| formula | symmetry | case | theory | result | experiment |
|---|---|---|---|---|---|
| tetragonal ThGeS4 | I41/a, #88 | - | G0W0 with spin-orbit coupling | calculated bandgap 1.83 eV | - |
| orthorhombic Y5AgCdBi | Fmmm, #69 | - | r²SCAN | bulk modulus B0 57 GPa | - |
| monoclinic PbB2O4 | P2/c, #13 | - | HSE | calculated bandgap 4.72 eV | - |
| orthorhombic Tb3Pd3Ga8 | Imm2, #44 | (010) surface plane | r²SCAN | γ_surf 1.22 J/m² | - |
| NiGaSn | P4/nmm | - | r²SCAN | shear modulus G 42 GPa; Young modulus 111 GPa | - |
| π-GeS | - | - | r2SCAN+rVV10 | mean atomic volume 21.2 Å3/atom | GeS (Pnma): volume 20.48 Å³/atom (diffraction) |
| monoclinic ThZrO4 | P21, #4 | - | HSE | calculated bandgap 5.72 eV | - |
| cubic ScCo2Si | Fm-3m, #225 | (110) surface plane | r²SCAN | electron work function 3.82 eV | - |
| CuNO3 | Cc | - | r2SCAN+U+rVV10 | magnetization M 0.00 μB/atom | - |
| EuSc22HfTe12S24 | Pmm2 | (101) surface | r2SCAN+rVV10 | γ_surf 0.60 J/m² | - |
| monoclinic CsNa5Lu10O18 | C2/m, #12 | - | r²SCAN | ΔEf -3.24 eV per atom | - |
| rhombohedral ScMoSi62 | R3m, #160 | - | r²SCAN | magnetization M 0.00 μB/atom | - |
| perovskite KUO3 | - | - | r²SCAN | ΔEf -3.20 eV per atom | formation enthalpy -1522.9 kJ/mol (powder, 298.15 K, solution calorimetry) |
| rhombohedral AlCr2VO6 | R3, #146 | - | r²SCAN | magnetization M 0.00 μB/atom | - |
| orthorhombic Ni3Pd13 | Amm2, #38 | (001) surface plane | r²SCAN | γ_surf 1.76 J/m² | - |
| bismuthinite (Bi2S3) | - | - | r2SCAN+D4 | weighted surface energy γ̄ (Wulff shape) 0.36 J/m²; fraction of the Wulff shape covered by the predominant {hkl} family 33 %; flatness of the crystal's equilibrium form 1.26; equilibrium crystal shape (ECS) elongation 1.41; Wulff shape sphericity Ψ 0.87; energy of formation of a 5 nm nanocrystal -0.374 eV per atom | - |